DFT results

DFT (PBE) gives the (11-20) face of Ba1 Mg2 P2 (P-3m1) (film 6.6 angstroms in thickness) a valence band maximum below the vacuum level of 3.8 eV.

DFT (PBEsol) predicts that B6 Ta2 V1 (R-3m) has a N(E) within ~0.4 eV of EF of 0.396 states/eV per atom.

DFT-LDA predicts that the (001) face of FeB-type TiSi (Pnma) (film 7.4 angstroms in thickness) has a N(E) within ~0.2 eV of EF of 1.104 states/eV per atom.

r2SCAN meta-GGA predicts that the (110) face of Cu (film 11.3 angstroms in thickness) has a workfunction of 4.4 eV. As measured, the (110) surface of Cu (Fm-3m) has a work function of 4.7 eV (fcc, (110) face).

rVV10 gives Bi substituting for Sn in SnPbSeTe (R3m) (1 in 7) an a of 4.495 angstrom, an average nearest-neighbor distance at the 6-coordinate dopant site of 3.127 angstrom and a volume change per atom of -0.534 %.

HSE06@PBE gives Mg4 Se9 Ta2 (P-3c1) a computed largest Eg near the Fermi energy of 1.336 eV and a computed highest occupied to lowest unoccupied eigenvalue gap of 1.336 eV.

DFT (PBE) predicts that O6 Pb1 Sb2 (P-31m) has a computed VBM–CBM gap of 1.9 eV. As measured, it has a band gap of 3.54 eV (powder, UV-vis diffuse reflectance).

DFT (PBEsol) predicts that Al1 O3 Sc1 (Cm) has a volume of 10 Å3/atom. In experiments on Al1 O3 Sc1 (Pnma), the volume is 9.30 Å³/atom (diffraction).

r2SCAN+rVV10 gives the (010) surface of TiIrSi2 (Pmc21) (4.7 Å film) a workfunction of 4.9 eV.

DFT-LDA predicts that an atomically thin sheet of Se1 Te3 Ti1 Zr1 (remark: doubtful: it includes the strain energy of another functional's geometry) has a mixing enthalpy ΔH_mix with respect to ZrTiSe4 and ZrTiTe4 in the same 2D structure of -1.380 meV/atom.

PW91 gives the (110) surface of TaWMo2 (Fm-3m) (4.5 Å film) a N(E) within ~0.2 eV of EF of 0.971 states/eV per atom.

r2SCAN meta-GGA gives the neutral hydrogen interstitial (H_i) in Ga1 In5 N6 (P3m1) (36 atoms per supercell, pure elements as reference) (remark: doubtful: it includes the strain energy of another functional's geometry) an E_f of 0.3 eV.

SCAN predicts that a (10-10) surface slab of Cd1 Te1 (around 12 angstroms thick, outermost tellurium swapped out for selenium) has a valence band maximum below the vacuum level of 5.8 eV.

PBE+D3 predicts that Ba1 S4 Sr3 (Pm-3m) (remark: doubtful) has a me* of 0.42 m_0.

r2SCAN meta-GGA gives the (111) face of Cu3Au-type La3In (film 11.7 angstroms in thickness) a workfunction of 3.1 eV.

DFT (PBE) gives a (100) film of Ag2NiSn (about 9 Å thick (on the ordered crystal's own axes)) (remark: doubtful) a N(E) within ~0.2 eV of EF of 0.555 states/eV per atom.

DFT-LDA predicts that an atomically thin sheet of black As (5 monolayers) has a N(E) within ~0.2 eV of EF of 0.034 states/eV per atom.

DFT (PBE) predicts that FeNiB2 (Pmn21) has an a of 3.073 angstrom, a b lattice parameter of 5.200 angstrom, a unit-cell edge length c of 3.964 angstrom, a density ρ of 7.140 g/cm³, a mean nearest-neighbour (NN) spacing of 1.967 angstrom and a minimum nearest-neighbour distance of 1.845 angstrom.

revPBE predicts that the (100) surface of HfO2 (P42/nmc) (5.3 Å film) has a computed VBM–CBM gap of 2.6 eV. Experiment gives bulk HfO2 (phase not stated) a band gap of 5.5 eV (approximate).

PET-OMAD-S (machine-learned potential) gives Mg1 N8 Si4 Zn3 (P1) an isotropic shear modulus μ (Hill approximation) of 111.8 GPa, a modulus of elasticity (Hill average) of 281.1 GPa, a highest zone-center phonon frequency of the computed cell of 922.8 cm⁻¹, a ΔE_mix vs. Pna21 MgSiN2 and Pna21 ZnSiN2 of -1.161 meV/atom, a polycrystalline Poisson's ratio ν (Hill average) of 0.257 and a polycrystalline longitudinal sound velocity of 8.765 km/s.

DFT (PBEsol) predicts that a (100) surface slab of Al4 Ti1 (approximately 11 Å thick, {210} in cubic notation, with silver replacing the outermost aluminum) has a N(E) within ~0.2 eV of EF of 0.590 states/eV per atom.

PBE0 predicts that Ba1 F1 Sb1 Zn1 (P4/nmm) has a computed largest Eg near the Fermi energy of 1.030 eV and a computed highest occupied to lowest unoccupied eigenvalue gap of 1.030 eV.

DFT (PBEsol) gives the (110) face of B2 IrAl (film 19.0 angstroms in thickness) a workfunction of 5.1 eV.

r2SCAN+D4 predicts that gallium incorporated on the silicon sublattice (GaSi) in cubic perovskite SrSiO3 (1-in-8 replacement) (remark: doubtful: it includes the strain energy of another functional's geometry) has a substitutional energy of 3.0 eV.

DFT (PBEsol) gives barium incorporated on the strontium sublattice (BaSr) in Si2 Sr1 (P4_132) (1-in-16 replacement) a substitutional energy of 0.0 eV.

r2SCAN meta-GGA predicts that the (001) face of Ag1 Lu1 Se2 (P2_12_12_1) (film 20.1 angstroms in thickness) has a surface energy per unit area of 0.5 J m-2.

DFT (PBEsol) predicts that the (10-10) face of Ca2 H1 N1 (P-3m1) (film 9.0 angstroms in thickness) has a minimum nearest-neighbour distance of 2.263 angstrom.

MACE-MPA-0 (machine-learned potential) gives the (110) face of Au1 O1 Rb1 (I4/mmm) (film 7.0 angstroms in thickness) a surface energy per unit area of 0.2 J m-2.

DFT-LDA predicts that Ta substituting for Hf (site 1 of 2) in Hf4NbN5 (R-3m) (8.33% Ta) has a N(E) within ~0.4 eV of EF of 0.291 states/eV per atom.

DFT (PBEsol) gives Au substituting for Zn in Cd3ZnS3Se (Ima2) (1 in 4) an a of 8.123 angstrom, a b lattice parameter of 8.151 angstrom, a unit-cell edge length c of 11.69 angstrom, an average nearest-neighbor distance at the 4-coordinate dopant site of 2.478 angstrom and a volume change per atom of 0.693 %.

PET-OMat-S (machine-learned potential) predicts that a neutral gold-on-phosphorus antisite (AuP) in Au1 Li2 P1 (P-3m1) (biaxially strained by +1.2% in the (0001) plane (ordered-cell indices), supercell of 72 atoms, chemical potentials of the pure elements) has an E_f of 1.2 eV.

HSE06@PBE predicts that the (110) face of O1 Zn1 (F-43m) (film 4.8 angstroms in thickness) has a valence band maximum below the vacuum level of 7.4 eV. In the lab, O1 Zn1 (P63mc) shows an ionisation energy of 7.92 eV.